| Formula | Space group | System | Method | Volume per atom [Å^3/atom] | measured |
|---|---|---|---|---|---|
| Ti3SeS5 | P31m | - | rVV10 | 20.1 | - |
| intermetallic Co3NiAl8 | Pm-3m | - | PET-OMat-S (machine-learned potential) | 15.1 | - |
| AlScIn2N4 | I4/mmm | at 8 GPa | PBEsol | 10.9 | - |
| HgCd4STe4 | R3m | -0.8% biaxial strain in the (0001) plane | r2SCAN | 32.9 | - |
| intermetallic PtCuAl2 | I4/mmm | - | r2SCAN | 13.7 | - |
| intermetallic InAgSn8 | C222 | - | HISS | 26.6 | - |
| intermetallic Hf6Nb2CrIn3 | Cmmm | - | r2SCAN | 20.3 | - |
| potassium silver antimonide (K2AgSb) | Cmcm | -2.25% uniaxial strain along [100] | WC | 32.5 | unstrained K2AgSb (C2221): volume = 33.97 Å³/atom (diffraction) |